Simulation summary

DFT-PBE gives the (110) surface of chalcopyrite CuInSe2 (I-42d) (6.1 Å film) (remark: doubtful: it includes the strain energy of another functional's geometry) a surface formation energy of 0.34 J/m^2. MACE-MPA-0 (machine-learned potential) predicts that Cs₄Se₅Te (Cm) has a bulk elastic modulus of 12 GPa. DFT-PBEsol predicts that neutral antisite gallium on the antimony sublattice (site 2 of 2) in AsGa₅P₂Sb₂ (Cm) (30-atom supercell) has an average displacement of first-nearest-neighbor atoms away from the defect site of -0.158 Å and a greatest distance moved by any host atom of 0.216 Å. optB86b-vdW gives Bi₄S₃Te₃ (Cm) an effective mass of electrons of 0.29 m_e. DFT (r2SCAN) gives a neutral aluminum vacancy in AgAl₂Pd (Fm3̄m) (32-atom supercell) an average displacement of first-nearest-neighbor atoms away from the defect site of -0.033 Å and a greatest distance moved by any host atom of 0.148 Å. DFT-PBEsol predicts that the (001) surface plane of clinopyroxene GeMgO₃ (5.1 Å thick film) (remark: doubtful: the cells may differ in a second way, such as a distortion that only some of them made, so their differences needn't come from the stated change) has a surface formation energy of 1.17 J/m^2. DFT (r2SCAN) gives HfTaCr4N6 (P3m1) (remark: not the ground state) an average DOS within approximately ±0.4 eV of the Fermi level of 0.385 states/eV per atom, a near-E_F spin polarization of 25.34 % and a largest local magnetic moment (spin contribution) of 2.412 μB. DFT (LDA) gives HfS₄Sn (C2/m) (remark: doubtful: it includes the strain energy of another functional's geometry) a formation energy of -1.04 eV atom⁻¹. DFT-PBE predicts that the (100) surface plane of As₂GaIn (C2) (8.4 Å thick film) has a ⟨d_NN⟩ of 2.529 Å, a geometric slab thickness excluding atomic radii of 7.023 Å and a min. internuclear distance of 2.473 Å. HSE03 gives wurtzite CdTe (P63mc) (under +1.6% of biaxial strain in the (0001) plane) a computed width of the largest electronic gap close to E_F of 1.367 eV and a computed E_LUMO − E_HOMO of 1.367 eV. Experimentally, CdTe (P63mc) has a band gap of 1.47 eV (film, UV-Vis absorption). DFT-PBEsol predicts that a neutral O vacancy (site 2 of 6) in Al3GaO6 (Cm) (30-atom cell, from the pure elements) has a ΔE_f of 5.88 eV. r2SCAN+rVV10 gives the (100) surface plane of chalcostibite CuS₂Sb (Pnma) (12.0 Å thick film) a conduction band minimum below the vacuum level of 4.82 eV. Experiment gives CuS2Sb (Pnma) an electron affinity of 3.43 eV (XPS). DFT (LDA) gives indium incorporated on the gallium sublattice in AlAuGa (I4̄m2) ((001)-oriented, in-plane biaxial strain of +4.5%, 1 of 8 sites doped) (remark: doubtful: it includes the strain energy of another functional's geometry) a substitution energy of 0.20 eV. DFT-PBE predicts that Cd₂ClP (P3m1) has a formation energy of -0.41 eV atom⁻¹. DFT-PBE gives the (100) surface plane of S₂V (P4₂/mnm) (14.2 Å thick film) an average DOS within approximately ±0.2 eV of the Fermi level of 0.810 states/eV per atom. DFT-PBE gives the (112̄0) surface plane of AgCo (R3̄m) (6.8 Å thick film) a surface formation energy of 1.05 J/m^2. DFT (LDA) gives nitrogen incorporated on the oxygen sublattice in a sheet of OTl₂ (25% N-doped) a computed width of the largest electronic gap close to E_F of 0.279 eV. DFT-PBEsol predicts that a neutral Al vacancy (site 4 of 4) in GaAl2N3 (P3m1) (48-atom cell) has a largest local magnetic moment (spin contribution) of 0.458 μB. DFT-PBEsol gives Al₂Ga₂InN₆Y (Cm) a directionally averaged hole effective mass (harmonic mean) of 1.286 m_e and a ΔE_mix vs. Cm InGaAlN₃ and Cm YGaAlN₃ of 6.262 meV atom⁻¹. DFT-PBEsol predicts that GeSi₄ (Cm) has a lattice parameter a of 6.722 Å, a unit cell dimension b of 3.879 Å and a c of 15.99 Å. MACE-MPA-0+D3(BJ) (machine-learned potential) gives Sb4S3Te3 (Cm) a G_H of 16.62 GPa and a Hill-averaged Young's modulus of 44.30 GPa. DFT (r2SCAN) predicts that the (100) surface plane of Al₂AsGa₃Sb₄ (Imm2) (6.4 Å thick film) has an IP of 4.93 eV. HSE06@PBE predicts that Mg₂O₃Zn (C2/m) has a computed VBM–CBM gap of 4.65 eV. rev-vdW-DF2 predicts that a freestanding sheet of I₆PbSn (R3) (2 layers thick) has a conduction band minimum below the vacuum level of 5.59 eV.